DFT results

1. tetragonal Pd12AuIn3 (No. 123): r²SCAN electronic density of states near the Fermi level (within about 0.4 eV) 0.750 states/eV per atom
2. hexagonal Sc2NbB6 (No. 191), v_B[0], 27-atom supercell, referenced to the pure elements: TPSS (remark: doubtful: it includes the strain energy of another functional's geometry) defect formation enthalpy ΔH_f 3.73 eV
3. tetragonal LaRh4Ge2 (No. 136), (100)-oriented surface, 11.6 Å thin film: BEEF-vdW work function 4.59 eV
4. orthorhombic ordered MgSe0.1S0.1Te0.8 (No. 21): GGA-PBEsol E_f -0.90 eV atom⁻¹
5. monoclinic Pd6CuGa5 (No. 10), (001)-oriented surface, 18.4 Å thin film: GGA-PBEsol specific surface energy 1.09 J/m^2
6. hexagonal Cu7Ag (No. 187): r²SCAN computed bandgap 0.00 eV
7. monoclinic Pt7Cu5 (No. 12): GGA-PBEsol atomic volume 13.7 Å³/atom
8. hexagonal Hf3Cr3AsP2 (No. 189): MACE-MPA-0 (machine-learned potential) atomic volume 14.7 Å³/atom
9. cubic Ir2ZnGa (No. 225), Cd_Ga, 1-in-8 replacement: HSE12s electronic density of states near the Fermi level (within about 0.4 eV) 0.223 states/eV per atom
10. tetragonal YScSn (No. 129), v_Sc[0], 24-atom supercell, referenced to the pure elements: BLYP (remark: doubtful: it includes the strain energy of another functional's geometry) defect formation enthalpy ΔH_f 1.26 eV
11. tetragonal La4Sc (No. 139), (101)-oriented surface, 10.7 Å thin film: rMS-RPBEl computed bandgap 0.00 eV
12. rhombohedral ordered IrSbSe0.25S0.75 (No. 146): r²SCAN direction-averaged hole mass m_h (harmonic mean) 0.475 m_e, energy of mixing ΔE_mix (reference states: IrSbSe and IrSbS, both in space group P213) 8.743 meV atom⁻¹
13. tetragonal Ti5In11 (No. 99), Ge_In (site 6 of 7), 1-in-22 replacement: PET-OMat-S (machine-learned potential) substitution energy E_sub -0.17 eV
14. CsVS2 (C2/c): GGA-PBEsol net magnetization 0.11 μB/atom
15. Heusler MnCo2Si, In_Co, dopant: In, 25%: LDA electronic density of states near the Fermi level (within about 0.4 eV) 0.867 states/eV per atom, spin polarization near the Fermi level 0.28 %, net μ_spin per cell 6.885 μB, largest atomic spin magnetic moment 2.669 μB
16. tetragonal HfSn2SiO8 (No. 119), v_Hf[0], supercell of 48 atoms: r²SCAN net μ_spin per cell 4 μB, largest atomic spin magnetic moment 0.431 μB
17. tetragonal LaY5Al4 (No. 123): MACE-MPA-0 (machine-learned potential) frequency of the lowest Γ-point optical mode (negative values denote imaginary frequencies) 49.91 cm^-1
18. Au8Ag, film, in (110) orientation,, slab thickness ca. 12 Å, Miller indices {100} in the underlying cubic lattice, Pt substitution at the outermost Au positions: HSEsol electronic density of states near the Fermi level (within about 0.2 eV) 0.368 states/eV per atom
19. GeTe (P212121): r2SCAN+rVV10 (remark: doubtful: it relaxed to a cell whose proportions differ from the given one's by over 8%) computed bandgap 0.81 eV; vs measured: GeTe (distorted rock salt, R3m): band gap 0.6 eV
20. Ta6AlGe (Pm-3), As substituting for Ge, 1 in 4: TM electronic density of states near the Fermi level (within about 0.4 eV) 1.022 states/eV per atom
21. cubic ScTaRuFe (No. 216), (110)-oriented surface, 6.6 Å thin film: GGA-PBEsol electronic density of states near the Fermi level (within about 0.2 eV) 1.020 states/eV per atom, spin polarization near the Fermi level -32.28 %, largest atomic spin magnetic moment 1.371 μB
22. Ru6Co8CuAg (P1): HSE06 computed bandgap 0.00 eV
23. monoclinic FeCo4PdPt5Cu (No. 6): r²SCAN electronic density of states near the Fermi level (within about 0.4 eV) 0.709 states/eV per atom, spin polarization near the Fermi level -56.56 %, largest atomic spin magnetic moment 3.348 μB, energy of mixing ΔE_mix (reference states: FeCo4Pt6Cu and FeCo4Pd6Cu, both in space group Pmm2) -4.535 meV atom⁻¹
24. Mg2CdS2Se (Cmc21), (010) surface, 7.1 Å film: HISS ionization potential (IP) 7.21 eV